First-principles data

[r2SCAN+rVV10] PbI2 (plumbous iodide) (#62): volume per atom = 40 Å^3/atom; vs experiment: PbI2 (R-3m): volume 41.84 Å³/atom (diffraction)